Simulation summary

Na2LiCu3C6 (R32) by WC => calculated lowest direct bandgap 1.748 eV
Pb2Hg3S4Se (Imm2) by DD-r²SCANH => calculated lowest direct bandgap 1.333 eV
β-cristobalite SiO2 (I-42d), -2.4% biaxial strain in the (100) plane by hybrid DFT (HSE06) => calculated lowest direct bandgap 7.820 eV, energy relative to the unstrained structure 6.459 meV atom⁻¹, avg. in-plane stress (+ = tension) -2.576 GPa [expt.: unstrained SiO2 (P42/mnm): optical gap 8.75 eV (single crystal, 290 K, optical absorption threshold)]
CuScS2 (P-4m2) by r²SCANh => calculated lowest direct bandgap 2.816 eV, median optical transition energy 5.451 eV [expt.: CuScS2 (P3m1): smallest direct gap 2.3 eV (optical absorption)]
Cs3MoO3Br3 (R3) by DFT (r2SCAN) => calculated lowest direct bandgap 3.014 eV
Cs2HAuBr6 (I4/mmm) by HSE12 => calculated lowest direct bandgap 2.632 eV
C6H8N2O2 (P21/c), at 1 GPa by HSE06+D3 => calculated lowest direct bandgap 3.289 eV
Ca2MoSeO8 (I-4), +5.4% shear strain between [110] and [001] by DD-RSH-CAM => calculated lowest direct bandgap 7.265 eV
ZnSnGeO5 (C2/c) by hybrid DFT (HSE06) => calculated lowest direct bandgap 3.763 eV
Li2GeF6 (P321) by HISS => calculated lowest direct bandgap 10.43 eV
LiAgAl2Se4 (I-4), on the lattice of LiAgGa2Se4 by hybrid DFT (HSE06) => calculated lowest direct bandgap 3.135 eV, Hill-averaged shear modulus GH 20.01 GPa, Young's modulus E in the Hill approximation 52.22 GPa, stiffness matrix element C11 63.10 GPa, stiffness matrix element C12 32.45 GPa, stiffness matrix element C13 37.52 GPa
PbGe2Si5 (Pmm2), +2.4% uniaxial strain along [001], other dimensions held by MS2 => calculated lowest direct bandgap 0.606 eV